DFT results

According to revPBE, tetragonal HfAl₂CaO₆ (P4/mmm) has a V/N of 10.2 Å3/atom.
At the GFN1-xTB (tight binding) level, orthorhombic PbSi₂N₄ (Imma) shows a speed of sound (shear waves, polycrystal) of 4.261 km/s and a Debye temperature derived from elastic moduli of 638.0 K.
At the PET-OMat-S (machine-learned potential) level, AgIn (P4/mmm) (+1% biaxial strain in the (100) plane, other dimensions held) (remark: without LO-TO splitting) shows a maximum zone-center phonon frequency (no LO-TO splitting) of 112 cm-1.
At the DFT (PBEsol) level, beta-tin Ge shows a crystal density of 6.577 g/cm3, a mean nearest-neighbour (NN) spacing of 2.652 Å, a cell length a of 5.115 Å, a c lattice constant of 2.804 Å and an avg. NN distance at the Ge site (6 neighbors) of 2.702 Å. Measurements on Ge (diamond, Fd-3m) find a density of 5.32 g/cm³ (298 K).
At the EAM (force field) level, PtFe5 (Cmmm) shows a V/N of 11.6 Å3/atom.
At the DFT (PBE) level, ZrO2 (Pca21) shows a V/N of 11.7 Å3/atom. In experiments on it, the volume is 11.28 Å³/atom (diffraction).
At the DFT (PBE) level, hexagonal Mo₃WN₄ (P6̄m2) shows an electronic DOS in a window of about ±0.2 eV centered on the Fermi energy of 0.351 states/eV per atom.
According to PBE+U, rhombohedral V₃Cr₄KO₁₂ (R3̄) has a V/N of 10.6 Å3/atom.
According to DFT (PBEsol), monoclinic Nb₃Ta₂HfC₆ (Cm) (+1.5% (100) biaxial strain) has a V/N of 11.4 Å3/atom.
At the r2SCAN meta-GGA level, tetragonal Al₅RuW₂ (P4/mmm) shows an electronic DOS in a window of about ±0.2 eV centered on the Fermi energy of 0.527 states/eV per atom.
According to HSE06 hybrid DFT, an isolated sheet of BiSc₂SbSe₄Te₂ (both in-plane lattice constants changed by -2%) (remark: doubtful) has an electron affinity of 3.02 eV.
At the DFT (PBE) level, TaV2MoSe6 (R3) (remark: doubtful) shows a cell length a of 6.337 Å, a c lattice constant of 17.61 Å, a crystal density of 6.937 g/cm3, a mean nearest-neighbour (NN) spacing of 2.550 Å, a minimum first-shell distance around V of 2.533 Å and a longest V bond length in the first coordination shell of 2.896 Å.